Simulation summary

Calculations on Rb3Sr2NbO6 (rubidium strontium niobium oxide) (C2/m, No. 12) with an estimate of Ce³⁺'s light (r²SCAN+U ΔSCF and a learned potential's force constants) yield an estimated Stokes shift of Ce³⁺ of 0.39 eV and an estimated width of each of Ce³⁺'s two emission bands at 300 K of 263 meV.
Calculations on Fe2SnSe5 (iron tin selenide) (P21/c, No. 14) with DFT-HSE06 yield a computed least direct gap of 1.59 eV.
With DFT-HSE06, we obtain for InIr3Te2S3 (P212121, No. 19) a computed band gap of 0.49 eV.
Calculations on the (111) surface of CeTh3O8 (cerium thorium oxide) (Pm-3m, No. 221) with DFT-r2SCAN yield an ionization energy of 6.18 eV.